{"compound": "Co6Ge6Ti", "space_group": "P6/mmm", "system": "-1% uniaxial strain along [11-20]", "method": "DFT-PBEsol", "average volume per atom [Å^3/atom]": 12}
{"compound": "As3CsHg2Mg2", "space_group": "Pmmm", "method": "PET-MAD-S 1.6 (machine-learned potential)", "average volume per atom [Å^3/atom]": 27}
{"compound": "BaCoP2V", "space_group": "I-4m2", "system": "at 3 GPa", "method": "DFT-PBEsol", "average volume per atom [Å^3/atom]": 18}
{"compound": "Pd2Si", "space_group": "P6_3/mmc", "system": "at 20 GPa", "method": "PET-OMAD-S (machine-learned potential)", "average volume per atom [Å^3/atom]": 13, "experiment": "Pd2Si (P-62m) at ambient pressure: volume 13.94 Å³/atom (diffraction)"}